Calculated properties

At the PET-OMat-S (machine-learned potential) level, Al₂BP₃ [I4̄m2] shows a volume per atom of 17.6 Å³ per atom.
According to MEAM (force field), titanium [Im3̄m] has a volume per atom of 17.4 Å³ per atom. Measurements on it find a volume of 17.68 Å³/atom (298 K, diffraction).
At the PET-MAD-S 1.6 (machine-learned potential) level, cubic perovskite CsCaF3 [Pm-3m] shows a volume per atom of 18.4 Å³ per atom.
At the RPBE level, bct tin [I4/mmm] shows a volume per atom of 29.6 Å³ per atom. Experimentally, it has a volume of 29.51 Å³/atom (diffraction).
At the DFT (LDA) level, Ni₃In₂S₂ shandite shows a volume per atom of 15.2 Å³ per atom.
At the DFT-PBEsol level, GaAl₂N₃ [I4/mmm] (under uniaxial strain of +2% in the [100] direction) shows a volume per atom of 8.8 Å³ per atom.
According to PBE+D2, trigonal magnesium antimonide (at 2 gigapascals) has a volume per atom of 24.8 Å³ per atom. When Mg3Sb2 (P-3m1) at ambient pressure is measured, the volume is 26.18 Å³/atom (diffraction).
According to DFT-PBEsol, rocksalt cesium hydride [Fm3̄m] has a volume per atom of 30.7 Å³ per atom. In the lab, it shows a volume of 32.40 Å³/atom (diffraction).
According to PET-MAD-S 1.6+D3(BJ) (machine-learned potential), half-Heusler TiPdSn has a volume per atom of 19.3 Å³ per atom.
At the DFT-PBEsol level, D022 titanium trialuminide shows a volume per atom of 15.6 Å³ per atom.
According to BLYP, NiCuAl [I4mm] has a volume per atom of 12.8 Å³ per atom.
At the rigid-ion Morse (force field) level, rocksalt strontia (+2.25% (001) biaxial strain) shows a volume per atom of 17.7 Å³ per atom. Experiment gives unstrained SrO (Fm-3m) a volume of 17.18 Å³/atom (diffraction).
At the DFT-PBEsol level, 3C-silicon carbide shows a volume per atom of 10.3 Å³ per atom. In the lab, it shows a volume of 10.35 Å³/atom (diffraction).
According to DFT-PBEsol, zincblende beryllium telluride (at 2 gigapascals) has a volume per atom of 21.4 Å³ per atom.
At the optB88-vdW level, iridium (+3% (001) biaxial strain) shows a volume per atom of 15.1 Å³ per atom. Experiment gives unstrained Ir (Fm-3m) a volume of 14.15 Å³/atom (diffraction).
According to DFT-r2SCAN, osmium [P6₃/mmc] (-1.6% (0001) biaxial strain) has a volume per atom of 13.7 Å³ per atom. When unstrained Os (P63/mmc) is measured, the volume is 13.98 Å³/atom (diffraction).
According to PET-OMAD-S (machine-learned potential), D022 tantalum trialuminide (-3.6% (110) biaxial strain) has a volume per atom of 14.7 Å³ per atom. As measured, unstrained TaAl3 (I4/mmm) has a volume of 15.75 Å³/atom (293 K, diffraction).
According to DFT (LDA), Cs₃RbBr₄ [Pm3̄m] has a volume per atom of 41.7 Å³ per atom.
According to DFT-r2SCAN, cubic cerium(IV) oxide has a volume per atom of 13.4 Å³ per atom. When it is measured, the volume is 13.20 Å³/atom (diffraction).
At the DFT-PBEsol level, CaGaGeH [P3m1] shows a volume per atom of 17.0 Å³ per atom. In experiments on CaGaGeH (P3m1), the volume is 17.90 Å³/atom (diffraction).
At the DFT-PBEsol level, CuPt-type InAlP₂ shows a volume per atom of 22.8 Å³ per atom.
According to PBE+rVV10L, aluminum arsenide (at 2 gigapascals) has a volume per atom of 22.7 Å³ per atom. As measured, AlAs (F-43m) at ambient pressure has a volume of 22.67 Å³/atom (diffraction).
According to DFT-r2SCAN, BaPb₂P₂ [P3̄m1] has a volume per atom of 31.1 Å³ per atom.
According to DFT-PBE, fluorite-type titanium dihydride (-4.5% (001) biaxial strain) has a volume per atom of 7.0 Å³ per atom. In the lab, unstrained TiH2 (Fm-3m) shows a volume of 7.25 Å³/atom (diffraction).